Simulation summary

According to DFT (PBEsol), Mn5Fe [P-62m] has a K0 of 314 GPa.
At the DFT (PBEsol) level, BaSrCrTaO6 [F-43m] (at 4 GPa) (remark: not the ground state) shows a maximum atom-resolved spin moment of 2.366 Bohr magnetons.
According to hybrid DFT (HSE06), ramsdellite O₂Ti has a mean atomic volume of 11.4 Å3/atom. As measured, it has a volume of 11.43 Å³/atom (diffraction).
According to PET-OMat-S (machine-learned potential), zinc-blende GaN [F-43m] (+0.75% uniaxial strain along [111]) has an isotropic average of the lattice thermal conductivity tensor at 300 K of 183.0 W/mK, an in-plane (⊥ c) lattice thermal conductivity at 300 K of 184.2 W/mK, a c-axis lattice thermal conductivity at 300 K of 180.6 W/mK and an orientation-averaged phonon thermal conductivity at 300 K for isotopically pure material of 261.0 W/mK. Measurements on GaN (P63mc) find a thermal conductivity of 2.2 W/(cm K) (n-type) and a thermal conductivity of 2 W/(cm K) (single crystal, 1e+18 carriers per cm³, in the basal plane, 298 K, n-type, laser flash). Measurements on unstrained GaN (wurtzite, P63mc) find a thermal conductivity of 225 W/(m K) (along c, low defect density, natural isotopes).
At the SevenNet-0 (machine-learned potential) level, Lu₂Sn [P6₃/mmc, hexagonal] shows a min. optical phonon freq. at Γ (imag. as negative) of 23.81 1/cm.
At the optB88-vdW level, AlAs₂Ga₃NSb [Pm, monoclinic] (remark: doubtful: it includes the strain energy of another functional's geometry) shows a ΔH_mix relative to Ga₃AlNAs₃ (Pm) and Ga₃AlNSb₃ (Pm) of 22.75 meV/atom.
According to r²SCAN+D3(BJ), AlAs₂In₂Sb [I-4m2, tetragonal] (under an applied pressure of 3 GPa) has a mean atomic volume of 26.8 Å3/atom.
According to DFT (r2SCAN), STa [I4₁md, tetragonal] has a min. optical phonon freq. at Γ (imag. as negative) of 115.0 1/cm, a phonon-limited in-plane resistivity ρab at 300 K of 34.43 uOhm cm, a phonon-limited electrical resistivity ρc at 300 K of 77.66 uOhm cm, an electron-phonon mass enhancement parameter λ of 1.015 and an electronic mean free path ℓ at 300 K of 2.878 nm.
According to PET-OMat-S (machine-learned potential), BrClH₂Na₄O₂ [Pm, monoclinic] (-1% uniaxial deformation along [010]) has a strain energy of 0.300 meV/atom and a σ (uniaxial, tension positive) of -0.581 GPa.
According to DFT (PBEsol), N₃Nb₄ [Cmmm, orthorhombic] has a DOS near EF (about ±0.2 eV) of 0.459 states/eV per atom, a shear modulus (VRH average) of 136.2 GPa, an aggregate Young's modulus Y (VRH) of 355.5 GPa, an isotropic Poisson ratio (VRH) of 0.305, a longitudinal sound velocity vl (polycrystalline) of 7.593 km s⁻¹ and a vt (polycrystal) of 4.024 km s⁻¹.
According to SevenNet-l3i5 (machine-learned potential), Co₂MnPt [P4/mmm, tetragonal] (remark: without LO-TO splitting) has an ω_max(Γ) of 232 1/cm.
According to DFT (PBEsol), AgAu₂In₂Ni [C2, monoclinic] (+3% (010) biaxial strain) has a DOS near EF (about ±0.2 eV) of 0.439 states/eV per atom, a strain energy of 11.45 meV/atom and a mean biaxial stress (tension positive) of 2.822 GPa.
At the MACE-MPA-0+D3(BJ) (machine-learned potential) level, As₂In₇Sb₅ [R3m, rhombohedral] shows an E_f of -0.06 eV/atom.
According to AM05, BIn₃N₂P₂ [P-4m2, tetragonal] has a mean atomic volume of 16.6 Å3/atom.
At the SCAN level, Co2FePb [Fm-3m] shows a DOS near EF (about ±0.2 eV) of 0.164 states/eV per atom, an average electron speed at the Fermi level of 9.761 10⁵ m/s, a degree of spin polarisation around EF of 87.52 % and a maximum atom-resolved spin moment of 3.146 Bohr magnetons.
According to DFT (LDA), O [P42/mnm] (at 1.5 GPa) (remark: without LO-TO splitting) has an ω_max(Γ) of 1611 1/cm.
According to PET-MAD-S 1.6 (machine-learned potential), AsBr₅IInNa₂ [P1, triclinic] (remark: without LO-TO splitting) has an ω_max(Γ) of 181 1/cm.
At the WC level, Al₅Co [I4/mcm, tetragonal] shows a DOS near EF (about ±0.4 eV) of 0.330 states/eV per atom.
According to DFT (r2SCAN), Br₃ClCs₂Hg [Cm, monoclinic] has a calculated minimum direct band gap of 2.815 eV.
At the DFT (r2SCAN) level, ThCl4 [I41/amd] shows a static εr of 9.9.
According to DFT (PBEsol), PS₃Tl [Immm, orthorhombic] has a mean atomic volume of 23.6 Å3/atom. Experiment gives PS3Tl (Immm) a volume of 24.65 Å³/atom (diffraction).
According to DFT (r2SCAN), Al₄AsP₃ [I-42m, tetragonal] has an effective mass of electrons of 0.31 m_0.
According to DFT (PBEsol), AgAu₂Ta₃ [C2/m, monoclinic] has a K0 of 206 GPa.
At the MACE-MPA-0 (machine-learned potential) level, CuNiRu [P3m1, trigonal] (remark: without LO-TO splitting) shows an ω_max(Γ) of 236 1/cm.